Simulation summary

crystal & space group & case & functional & result & measured \\
\hline
NbRuSr$_2$O$_6$ & C2/m & - & PBEsol & lattice constant a 9.681 angstrom; b 5.579 angstrom; c-axis lattice parameter 5.618 angstrom; mass density 6.250 g/cc; mean NN distance 2.099 angstrom; β (conventional cell) 125.4 deg & - \\
CsO$_3$Cl & Pmn2$_1$ & ε$_{biax}$ = +3% in the (100) plane & PBE & lattice constant a 6.415 angstrom; b 4.851 angstrom; c-axis lattice parameter 7.106 angstrom; mass density 3.249 g/cc; mean NN distance 1.865 angstrom; shortest bond length from Cl to its first coordination sphere 1.510 angstrom & unstrained CsO3Cl (hexagonal, R3m): density 3.57 g/cm³ (298 K) \\
Al$_2$LuYO$_6$ & P$\bar{3}$m1 & - & PBE & lattice constant a 3.430 angstrom; c-axis lattice parameter 11.48 angstrom; mass density 5.873 g/cc; mean NN distance 1.941 angstrom; shortest bond length from Lu to its first coordination sphere 2.222 angstrom; distance from Lu to its farthest first-shell neighbor 2.222 angstrom & - \\
AlGaO$_3$ & R32 & ε$_{biax}$ = -1% in the (0001) plane & PBEsol & lattice constant a 4.847 angstrom; c-axis lattice parameter 13.32 angstrom; mass density 5.318 g/cc; mean NN distance 1.888 angstrom; shortest bond length from Al to its first coordination sphere 1.865 angstrom; distance from Al to its farthest first-shell neighbor 1.975 angstrom & - \\
V$_2$Nb$_3$N$_5$ & Amm2 & ε$_{biax}$ = +1% in the (100) plane & PBEsol & lattice constant a 2.763 angstrom; b 14.41 angstrom; c-axis lattice parameter 4.989 angstrom; mass density 7.533 g/cc; mean NN distance 2.142 angstrom; shortest bond length from Nb to its first coordination sphere 2.184 angstrom & - \\
Ta3Nb2C5 & R-3m & -1% biaxial strain in the (0001) plane & PBEsol & lattice constant a 3.112 angstrom; c-axis lattice parameter 38.77 angstrom; mass density 12.08 g/cc; mean NN distance 2.210 angstrom; shortest bond length from Nb to its first coordination sphere 2.211 angstrom; distance from Nb to its farthest first-shell neighbor 2.223 angstrom & - \\
HfZr$_3$O$_8$ & P$\bar{4}$m2 & ε$_{biax}$ = +1% in the (001) plane & PBEsol & lattice constant a 3.614 angstrom; c-axis lattice parameter 10.29 angstrom; mass density 7.170 g/cc; mean NN distance 2.081 angstrom; shortest bond length from Zr to its first coordination sphere 2.084 angstrom; distance from Zr to its farthest first-shell neighbor 2.084 angstrom & - \\
AgCoSi$_2$ & Pmn2$_1$ & under an applied pressure of 1.5 GPa & PBEsol & lattice constant a 3.146 angstrom; b 5.676 angstrom; c-axis lattice parameter 6.083 angstrom; mass density 6.816 g/cc; mean NN distance 2.332 angstrom; shortest bond length from Ag to its first coordination sphere 2.395 angstrom & - \\
calcite-type GaBO$_3$ & - & - & PBEsol & lattice constant a 4.590 angstrom; c-axis lattice parameter 14.17 angstrom; mass density 4.952 g/cc; mean NN distance 1.505 angstrom; shortest bond length from Ga to its first coordination sphere 1.996 angstrom; distance from Ga to its farthest first-shell neighbor 1.996 angstrom & a = 4.566, c = 14.176 Å (100 K, diffraction) \\
SnZnO$_3$ & C2/m & - & PBEsol & lattice constant a 12.85 angstrom; b 3.235 angstrom; c-axis lattice parameter 6.060 angstrom; mass density 6.309 g/cc; mean NN distance 1.957 angstrom; β (conventional cell) 104.0 deg & - \\
PbSnGe$_2$ & Pmm2 & ε$_{biax}$ = -0.8% in the (100) plane & PBEsol & lattice constant a 4.322 angstrom; b 4.379 angstrom; c-axis lattice parameter 6.302 angstrom; mass density 6.560 g/cc; mean NN distance 2.611 angstrom; shortest bond length from Pb to its first coordination sphere 2.710 angstrom & - \\
CoCrSbO6 & P42nm & - & PBE+U & lattice constant a 4.572 angstrom; c-axis lattice parameter 9.215 angstrom & - \\
ZrHfO$_4$ & P$\bar{4}$m2 & -1.5% [001] uniaxial strain & PBE & lattice constant a 3.614 angstrom; c-axis lattice parameter 5.168 angstrom; mass density 8.211 g/cc; mean NN distance 2.083 angstrom; shortest bond length from Zr to its first coordination sphere 2.084 angstrom; distance from Zr to its farthest first-shell neighbor 2.084 angstrom & - \\
Mo$_3$S$_4$Se$_2$ & - & two-dimensional crystal & PBEsol & lattice constant a 3.182 angstrom; b 16.50 angstrom; mean NN distance 2.416 angstrom; thickness d from the bottommost to the topmost atom 3.458 angstrom & - \\
Al$_2$PAs & P$\bar{4}$m2 & - & PBE & lattice constant a 3.972 angstrom; c-axis lattice parameter 5.616 angstrom; mass density 2.996 g/cc; mean NN distance 2.418 angstrom; shortest bond length from P to its first coordination sphere 2.403 angstrom; distance from P to its farthest first-shell neighbor 2.403 angstrom & - \\
half-Heusler BiPtDy & - & - & PBEsol & lattice constant a 6.663 angstrom; mass density 12.72 g/cc; mean NN distance 2.885 angstrom & a = 6.644 Å (single crystal) \\